DFT results

Y2Co2In2C in C2/m was studied in r2SCAN meta-GGA, where its field gradient Vzz (In) equals 7.42 ×10²¹ V/m², its field gradient's asymmetry (In) equals 0.40, its quadrupole coupling size (In) equals 139 MHz, its highest NQR line (In) equals 22.8 MHz, its field gradient Vzz (C) equals -2.73 ×10²¹ V/m² and its field gradient's asymmetry (C) equals 0.44. cubic ZnCo6Sc12 in Im-3 was studied in r2SCAN meta-GGA (remark: metallic, and in good metals electrons carry most of the heat), where its bulk over shear modulus equals 2.25, its longitudinal sound speed equals 5.09 km/s, its transverse sound speed equals 2.69 km/s, its mean sound speed equals 3.01 km/s, its Debye temperature equals 337 K and its minimum lattice thermal conductivity equals 0.82 W/(m K). orthorhombic SnPt2Ba in Pmmn was studied in r2SCAN meta-GGA, where its plasma frequency equals 3.47 eV, its rms Fermi velocity equals 5.38 ×10⁵ m/s, its resistivity times mean free path equals 25.7 ×10⁻¹⁶ Ω m², its lowest plasma frequency equals 1.28 eV, its highest plasma frequency equals 4.37 eV and its resistivity times mean free path along best axis equals 17.1 ×10⁻¹⁶ Ω m². Within r2SCAN meta-GGA, orthorhombic Mo5Sc in Cmmm is found to have a states at the Fermi level per eV per atom of its element (Sc 3d) of 0.31 and a states at the Fermi level per eV per atom of its element (Mo 4d) of 0.44. Within r2SCAN+rVV10, triclinic C10H12N2O4S in P-1 is found to have an elastic constant (C45) of 2.0 GPa, an elastic constant (C46) of -1.4 GPa and an elastic constant (C56) of -1.3 GPa. Within r2SCAN+rVV10, monoclinic InCsP in C2/m is found to have a nearest neighbours (In–P) of 2.64 Å and a nearest neighbours (Cs–P) of 3.44 Å. Within r2SCAN meta-GGA, monoclinic Ga3Pt2Y in C2/m is found to have an electrons per atom (filled shells, Ga 4p) of 2.2 and a band centre from the Fermi level (filled shells, Ga 4p) of -3.82 eV. Within r2SCAN meta-GGA, Cu3Si in Pmmm (remark: metallic, and in good metals electrons carry most of the heat) is found to have an electronic thermal conductivity by Wiedemann Franz at 300 K of 100 W/(m K), a bulk over shear modulus of 3.94, a longitudinal sound speed of 5.22 km/s, a transverse sound speed of 2.27 km/s, a mean sound speed of 2.57 km/s, a Debye temperature of 336 K and a minimum lattice thermal conductivity of 1.1 W/(m K). Within r2SCAN+rVV10, monoclinic SnThK2Te4 in P2/m is found to have an elastic constant (C44) of 20.1 GPa, an elastic constant (C55) of 20.7 GPa, an elastic constant (C66) of 21.0 GPa, an elastic constant (C15) of -9.5 GPa, an elastic constant (C25) of 9.9 GPa and an elastic constant (C35) of -0.2 GPa. rhombohedral ReAgF6 in R-3 was studied in r2SCAN meta-GGA, where its bulk over shear modulus equals 2.90, its longitudinal sound speed equals 1.99 km/s, its transverse sound speed equals 0.97 km/s, its mean sound speed equals 1.09 km/s, its Debye temperature equals 130 K and its minimum lattice thermal conductivity equals 0.35 W/(m K). monoclinic V12BaS16 in Cm was studied in r2SCAN meta-GGA, where its electron density of states mass equals 6.5 m_e, its effective density of conduction states at 300 K equals 4.1e+20 per cm³, its distance to the next conduction band of its spin equals 0.06 eV, its distance to the conduction bottom of the other spin equals 0.04 eV, its hole mass equals 5.0 m_e and its hole density of states mass equals 3.8 m_e. Within r2SCAN meta-GGA, trigonal V6C2N in P-3m1 is found to have a nearest neighbours (V–N) of 1.99 Å and a nearest neighbours (V–C) of 2.00 Å. Within r2SCAN meta-GGA, Ba3Au2 in R-3c is found to have a resistivity times mean free path along worst axis of 48.5 ×10⁻¹⁶ Ω m². trigonal KHgS2O8 in P-3 was studied in r2SCAN meta-GGA, where its site moments (Hg) equals 0.11 μB. orthorhombic Zn2AgMg8 in Immm was studied in r2SCAN meta-GGA, where its volume equals 19.9 Å³/atom. orthorhombic Hg2Cs in Imma was studied in r2SCAN meta-GGA, where its mean interband ε2 from 800 to 2500 nm equals 11. Within r2SCAN meta-GGA, orthorhombic Rh2Ca2AsP in Pmc21 is found to have a shear modulus of 38.0 GPa, a Young's modulus of 100 GPa, a Poisson ratio of 0.32, a density of 5.41 g/cm³, a hydrostatic bulk modulus of 85.3 GPa and a universal anisotropy index of 0.50. YNiP in P-6m2 was studied in r2SCAN meta-GGA, where its electrons per atom (filled shells, Y 4d) equals 2.1, its band centre from the Fermi level (filled shells, Y 4d) equals -2.91 eV, its electrons per atom (filled shells, Ni 3d) equals 8.9, its band centre from the Fermi level (filled shells, Ni 3d) equals -2.08 eV, its electrons per atom (filled shells, P 3p) equals 4.0 and its band centre from the Fermi level (filled shells, P 3p) equals -3.96 eV. Within r2SCAN meta-GGA, hexagonal Ga3Cu2Ba in P6/mmm is found to have a nearest neighbours (Cu–Ga) of 2.63 Å and a nearest neighbours (Ba–Cu) of 3.24 Å. Na2O2 in P-62m was studied in HSE06 hybrid DFT, where its theoretical least direct gap equals 4.41 eV and its theoretical band gap with spin-orbit coupling equals 3.93 eV. In experiments on Co0.75Mn0.25 (alloy, Fm-3m), the ordered moment is 0.21 μB (for Mn, average moment) and the ordered moment is 0.6 μB (for Co, average moment). Within r2SCAN meta-GGA, cubic Co3Mn in Pm-3m is found to have a site moments (Mn) of 3.49 μB and a site moments (Co) of 1.92 μB. Within r2SCAN meta-GGA, Pd4Ag3Te in I4/mmm is found to have a formation energy of -0.14 eV/atom. monoclinic Au2PtMgO4 in P2/m was studied in r2SCAN meta-GGA, where its mean electron effective mass equals 0.76 m_e. Within r2SCAN+rVV10, monoclinic AlGaSe3 in Cc is found to have a hole mass (at 6° from c) of 0.46 m_e, a hole mass (along b) of 3.6 m_e and a hole mass (at 6° from the normal to the bc plane) of 8.1 m_e. cubic Bi3Pt in Im-3 was studied in r2SCAN+rVV10, where its unscreened plasma energy of free electrons equals 3.61 eV, its lowest plasmon equals 13.14 eV, its plasmonic quality −ε1/ε2 at 633 nm equals 0.37, its sunlight absorbed by an opaque piece equals 37 %, its daylight through a 10 nm film equals 21 % and its mean interband ε2 from 800 to 2500 nm equals 39. Within r2SCAN meta-GGA, monoclinic In5S7 in C2/m is found to have a volume of 22.9 Å³/atom. Np3PuO8 in Pm-3m was studied in r2SCAN meta-GGA, where its sizes of spin moments (with spin-orbit coupling, Np) equals 2.48 μB, its sizes of spin moments (with spin-orbit coupling, Pu) equals 3.58 μB and its net spin moment (with spin-orbit coupling) equals 6.71 μB per formula unit. tetragonal BeGeSb2 in I-42d was studied in HSE06 hybrid DFT, where its theoretical band gap equals 0.51 eV. Within HSE06 hybrid DFT, tetragonal ZnTlLiS2 in I-4m2 is found to have a theoretical least direct gap of 2.57 eV, a theoretical band gap with spin-orbit coupling of 2.31 eV and a theoretical least direct gap with spin-orbit coupling of 2.45 eV. monoclinic IrLa6Se5 in C2/m was studied in r2SCAN+rVV10, where its resistivity times mean free path along worst axis equals 47.0 ×10⁻¹⁶ Ω m² and its spin polarisation of current equals -32 %. Within r2SCAN+rVV10, monoclinic La4As2PS in P2/m is found to have a mean Bader basin volume (La) of 22.7 Å³, a mean Bader basin volume (As) of 34.6 Å³, a mean Bader basin volume (P) of 33.0 Å³ and a mean Bader basin volume (S) of 30.2 Å³. orthorhombic RhInSr2O5 in Cmc21 was studied in r2SCAN meta-GGA, where its elastic constant (C11) equals 226 GPa, its elastic constant (C12) equals 68.2 GPa, its elastic constant (C13) equals 53.7 GPa, its elastic constant (C22) equals 262 GPa, its elastic constant (C23) equals 86.8 GPa and its elastic constant (C33) equals 88.5 GPa.